Calculated properties

According to HSE12, Ca3Ag2Zn (P2/m) has a mean atomic volume of 26 Å³/atom.

At the HISS level, Ga4SrBa3Si4 (P-6m2, #187) (-1.5% strain applied along the [0001] axis) shows a mean atomic volume of 26 Å³/atom.

At the DFT-LDA level, LiRb2TeH (P4/mmm, #123) shows a mean atomic volume of 28 Å³/atom.

According to WC, sphalerite (ZnS) has a mean atomic volume of 19 Å³/atom. Experiment gives ZnS (F-43m) a volume of 20.51 Å³/atom (diffraction).

According to PET-MAD-S 1.6 (machine-learned potential), AlW2C (P63/mmc, #194) (-2.25% equibiaxial strain in (10-10)) has a mean atomic volume of 13 Å³/atom.

According to DFT (PBEsol), AlAu2CaS4 (I-42m, #121) has a mean atomic volume of 20 Å³/atom.

At the DFT-LDA level, Mo2SSe2Te (Pm, #6) (-1% equibiaxial strain in (001)) shows a mean atomic volume of 20 Å³/atom.

According to r2SCAN+D3(BJ), Zr2HfS6 (P-31m, #162) has a mean atomic volume of 23 Å³/atom.

According to DFT (PBEsol), PtTi6Te2 (P-62m, #189) has a mean atomic volume of 18 Å³/atom.

At the DFT (PBEsol) level, TiNb (I4/mmm) shows a mean atomic volume of 17 Å³/atom.

At the DFT (PBEsol) level, SnIn2ZnN4 (I-42m, #121) shows a mean atomic volume of 14 Å³/atom.

According to DFT (PBEsol), BaInGa3 (I-4m2) has a mean atomic volume of 23 Å³/atom.

At the r2SCAN meta-GGA level, Ni2GeSi (Pmc21) shows a mean atomic volume of 13 Å³/atom.

At the GFN1-xTB (tight binding) level, Ga9NAs8 (P31m, #157) (+0.8% equibiaxial strain in (10-10)) shows a mean atomic volume of 23 Å³/atom.

At the rigid-ion Morse (force field) level, Sr2GeO4 (Fddd, #70) shows a mean atomic volume of 17 Å³/atom.

According to DFT (PBEsol), MoHf2N3 (Immm, #71) has a mean atomic volume of 11 Å³/atom.